First-principles data

mBJ run on ordered Cd0.2Zn0.8O (Cm) finished: calculated band gap = 2.1 eV
rVV10 run on InCr3O4Cl4 (Pmm2), two-dimensional structure, 2 layers finished: mean distance to the nearest neighbour = 2.150 Å, height between the outermost atoms = 13.16 Å, mean spacing of the layers = 7.843 Å
DFT-LDA run on diamond-cubic Ge (Fd-3m), (001) surface, 4.3 Å film, hydrogen-capped finished: electron affinity = 3.8 eV
DFT (PBEsol) run on zinc-blende ZnSe (F-43m) finished: volume = 22 Å³/atom [experiment: volume 22.76 Å³/atom (diffraction)]
DFT (PBEsol) run on ordered In0.2Ga0.8P (Cm), neutral Ga vacancy defect (Vac(Ga)) (site 3 of 4), 30-atom cell (remark: doubtful) finished: calculated widest gap near the Fermi level = 0.770 eV
r2SCAN meta-GGA run on Ta2O5 (Cmmm), (010) surface, 19.7 Å film finished: ionization potential = 5.9 eV
DFT (PBEsol) run on W2MoSi6 (C222), (001) slab, 13.2 Å film finished: work function = 4.3 eV
DFT (PBE) run on Hf3TaC2N2 (R-3m), Zr at the Hf position (Zr(Hf)) (next to 6 N), 1 in 12 finished: density of states within about 0.4 eV of the Fermi level = 0.285 states/eV per atom
DFT-LDA run on CdHgS2 (P3m1), (11-20) surface, 6.3 Å film finished: ionization potential = 6.2 eV
HSE06@PBE run on In2Ga2As3P (Fmm2), neutral Ga antisite on the In site (Ga(In)), under -1% of biaxial strain in the (010) plane ({100} on the underlying tetragonal axes), 32-atom cell finished: calculated widest gap near the Fermi level = 0.806 eV, calculated gap between filled and empty levels = 0.806 eV
DFT (PBE) run on PbGeO3 (R-3c), neutral Ge vacancy, 40-atom cell, from the pure elements (remark: doubtful: it includes the strain energy of another functional's geometry) finished: formation energy = 4.7 eV
MACE-MPA-0 (machine-learned potential) run on MgZnSSe (R3m), (11-20) slab, 4.0 Å film finished: surface energy = 0.3 J/m2
DFT (PBE) run on FeCu4Al5 (P4/mmm), Ru at the Fe position (Ru(Fe)), 1 in 4 (remark: doubtful: it includes the strain energy of another functional's geometry) finished: substitution energy = -0.7 eV
r2SCAN meta-GGA run on BaThBr6 (Pmma), Y at the Th position (Y(Th)), 1 in 4 (remark: doubtful: it includes the strain energy of another functional's geometry) finished: substitution energy = 2.2 eV
DFT (PBEsol) run on ordered Ga0.6Al0.4N (Cm), Sn at the Al position (Sn(Al)) (site 1 of 2), 1 in 6 finished: substitution energy = 4.8 eV
DFT (PBE) run on GdYSb2 (R-3m), neutral Gd antisite on the Y site (Gd(Y)), 28-atom cell finished: mean outward shift of the defect site's first shell of neighbours = 0.013 Å, largest shift of a host atom = 0.013 Å
optB86b-vdW run on CuIn2 (C2/m), (010) slab, 8.6 Å film (remark: doubtful: it includes the strain energy of another functional's geometry) finished: surface energy = 0.7 J/m2
DFT (PBE) run on B1 YSb, (001) slab, 9.2 Å film finished: work function = 4.1 eV
EAM (force field) run on AlW2Mo3 (Pm) finished: bulk modulus = 216 GPa
r2SCAN meta-GGA run on SnSiGeO6 (P1) finished: electron effective mass = 0.48 m_e
r²SCAN0 run on ordered AlP0.5As0.5 (P3m1) finished: calculated widest gap near the Fermi level = 3.237 eV, calculated gap between filled and empty levels = 3.237 eV
HSE06 hybrid DFT run on 3R-MoS2 (R3m) finished: calculated band gap = 1.3 eV
r2SCAN meta-GGA run on WPt3 (I4/mmm), (100) surface, 3.9 Å film finished: density of states within about 0.2 eV of the Fermi level = 0.766 states/eV per atom
MACE-MPA-0 (machine-learned potential) run on shandite Co3Sn2S2, Ge at the Sn position (Ge(Sn)) (6-fold site), 1 in 8 finished: substitution energy = 0.4 eV
PBE+D3 run on Si3GeC2 (Cc), (010) surface, 10.1 Å film finished: ionization potential = 4.7 eV
DFT (PBE) run on Fe2Co4InSb (R-3m), Sn substituting for In, 1 in 4 finished: net spin moment of the cell = 45.5 μB, largest spin moment on one atom = 2.946 μB
SevenNet-l3i5+D3(BJ) (machine-learned potential) run on Sc2AsPO8 (I-4m2) finished: transverse speed of sound in a polycrystal = 4.266 km/s, elastic Debye temperature = 634.2 K
PBE+D3 run on ordered Ga0.2Al0.8As (Cm), neutral As vacancy defect (Vac(As)) (site 2 of 5), 30-atom cell (remark: doubtful: the moment doesn't fit the electron count, so bands are partly filled on this k-mesh) finished: net spin moment of the cell = 0.777 μB, largest spin moment on one atom = 0.199 μB
rev-vdW-DF2 run on Ti3Co3Ge2Si (P3), neutral Co vacancy defect (Vac(Co)), 27-atom cell, from the pure elements (remark: doubtful: it includes the strain energy of another functional's geometry) finished: formation energy = 1.6 eV
HSE06@PBE run on Ga4TeSe2S (P2/m), sheet, 2 layers finished: calculated smallest direct gap = 2.091 eV
DFT-LDA run on BiSbTe3 (C2/m), neutral Te vacancy defect (Vac(Te)) (next to 6 Sb), 30-atom cell, from the pure elements finished: formation energy = 2.0 eV
PBE+D3(BJ) run on Sn3Si2CGe4 (Imm2), (100) slab, 8.0 Å film (remark: doubtful: it includes the strain energy of another functional's geometry) finished: surface energy = 1.0 J/m2